We ran PBE on Zn substituting for Ga in CaGaGeH (P3m1) (1 in 9) and found that its a is 4.161 Å, its c is 4.814 Å, its d_avg (doped site to nearest atom) is 1.746 Å and its change in cell volume per atom is -0.198 %.

When SrPb (Cmcm) is calculated with PBE, the formation enthalpy is -0.55 eV atom⁻¹.

We ran HSE06@PBE on the (110) facet of SnS2 (I-42d) (8.1 Å slab) and found that its E_vac − E_CBM is 4.57 eV. When SnS2 (P-3m1) is measured, the electron affinity is 4.2 eV.

When a 2D sheet of MoReS4 (C2/m) (2-layer-thick film) is calculated with optB88-vdW, the electronic DOS in a window of about ±0.2 eV centered on the Fermi energy is 0.521 states/eV per atom.

When BiScSb2Se2Te4 (Pm) is calculated with HSE06, the computed bandgap energy is 1.19 eV.

We ran PET-OMAD-S (machine-learned potential) on Sr2Cl3I (P-6m2) and found that its formation enthalpy is -2.16 eV atom⁻¹.

When a 2D sheet of Janus SnSSe (1 layer thick) is calculated with PBE+D3(BJ), the energy of cleavage is 0.34 J/m2.

When VFeBr6 (R3) is calculated with HSE06 (remark: not the ground state), the maximum local spin moment is 4.019 μ_B.

We ran r2SCAN+D3(BJ) on a 2D sheet of tetragonal BaSnF4 (2-layer-thick film) and found that its E_vac − E_CBM is 2.12 eV.

When Si-site Ag (AgSi) in beta-cristobalite SiO2 (I-42d) (substituted fraction x = 1/8) is calculated with LDA, the computed largest Eg near the Fermi energy is 4.354 eV and the computed HOMO-LUMO gap is 0.302 eV. Experiment gives SiO2 (P3221) an optical gap of 8.5 eV (the onset of absorption, not the exciton's peak, at 80 K, by optical absorption, on a single crystal).

When InGa2SbAs2 (P3m1) is calculated with LDA (remark: doubtful), the electronic DOS in a window of about ±0.4 eV centered on the Fermi energy is 0.047 states/eV per atom.

When TaVP2 (C2) is calculated with PET-OMat-S (machine-learned potential), the bulk modulus B0 is 176 GPa.